DFT results

Sc₄InN₅ (I4/mmm, #139) / PBEsol / bulk modulus K 205 GPa
gamma-dimagnesium silicate / r2SCAN / bulk modulus K 196 GPa; vs measured: bulk modulus 184 GPa (γ (spinel))
ThCo2As2 (P4/nmm) / MACE-MPA-0 (machine-learned potential) / bulk modulus K 151 GPa
molybdenum diboride (P6₃/mmc, #194) / PET-OMAD-S (machine-learned potential) / bulk modulus K 272 GPa; vs measured: MoB2 (R-3m): bulk modulus 299 GPa (powder, synchrotron XRD in a diamond anvil cell)
HfTa2C3 (P-3m1) / PBEsol / bulk modulus K 315 GPa
Ge₃C (P3m1, #156) / PET-OMAD-S (machine-learned potential) / bulk modulus K 97 GPa
CdHg3STe3 (Pmm2) / PBE / bulk modulus K 37 GPa
Cd₁₂Se₉TeS₂ (Cm, #8) / PET-OMat-S (machine-learned potential) / bulk modulus K 45 GPa
HfTi₂NiSi₄ (Pm, #6) / PET-OMat-S (machine-learned potential) / bulk modulus K 115 GPa
Suzuki-type Na₆MnCl₈ / PBEsol / bulk modulus K 22 GPa
Zn₄HfSnO₈ (F4̄3m, #216) / MACE-MPA-0 (machine-learned potential) / bulk modulus K 144 GPa
3R-molybdenum sulfoselenide (R3m, #160) / PBE+D3(BJ) / bulk modulus K 60 GPa
Sn₃PbSe₄ (Pm3̄m, #221) / LDA / bulk modulus K 62 GPa
Sc₃B₅P₈ (Pm, #6) / PET-OMat-S (machine-learned potential) / bulk modulus K 67 GPa
Cd₃CoSeS₃ (Amm2, #38) / PET-OMat-S (machine-learned potential) / bulk modulus K 52 GPa
Mg4CuAu3Sn4 (P-43m) / PET-MAD-S 1.6 (machine-learned potential) / bulk modulus K 70 GPa